DFT results

- Ge2MgRh2Y (space group P-3m1, No. 164): PET-OMat-S (machine-learned potential) heat of formation -0.78 eV/atom
- Al3As4Ga2Sb (space group R3m, No. 160): HISS calculated direct gap Eg,dir 1.345 eV
- MgTe (space group R3m, No. 160): PBEsol+D3(BJ) volume 32.2 A^3/atom [expt.: MgTe (P63mc): volume 33.00 Å³/atom (diffraction)]
- BCsN2Na2 (space group I4/mmm, No. 139): WC heat of formation -0.53 eV/atom
- AlCa2Ge (space group Cmcm, No. 63): PET-OMAD-S (machine-learned potential) minimum optical phonon frequency ω_min at the Γ point (imaginary modes negative) 103.0 cm-1
- AgPdZr4 (space group P4/mmm, No. 123): r2SCAN+D3(BJ) volume 20.3 A^3/atom
- ZrWMo2Si8 (space group P4/mmm): DFT-PBEsol second-order elastic constant C33 416.1 GPa, second-order elastic constant C44 190.0 GPa, ν (Hill average) 0.179, longitudinal sound velocity vl (polycrystalline) 7.711 km/s, transverse wave speed cT in a polycrystalline solid 4.820 km/s, Debye temperature (elastic) 656.5 K
- Se4TeZn5 (space group R3m, No. 160): DFT (LDA) me* 0.08 mₑ